ThRu3B2 (P6/mmm): theory against experiment

### Volume
| source | value | notes |
|---|---|---|
| lab | 13.54 Å³/atom | diffraction |
| r²SCAN | 13.5 Å³/atom | calculated |
| r²SCAN+SOC | 13.5 Å³/atom | calculated |
| PBE | 13.64 Å³/atom | calculated |
| PBEsol | 13.24 Å³/atom | calculated |
| PET-MAD-S 1.6 (machine-learned potential) | 13.52 Å³/atom | calculated |
| r²SCAN+rVV10 | 13.4 Å³/atom | calculated |

### Band gap
| source | value | notes |
|---|---|---|
| lab | 0 eV | hP6 (CaCu5 type), a metal, no gap |
| PBE | 0.00 eV | calculated |
| r²SCAN+rVV10 | 0.00 eV | calculated |
| WC | 0.00 eV | calculated |
| r²SCAN | 0.00 eV | calculated |
| r²SCAN+SOC | 0.00 eV | calculated |
| rev-vdW-DF2 | 0.00 eV | calculated |
| PBEsol | 0.00 eV | calculated |

### Lattice constant c
| source | value | notes |
|---|---|---|
| lab | 3.07 Å | hexagonal CeCo3B2 type |
| r²SCAN | 3.074 Å | calculated |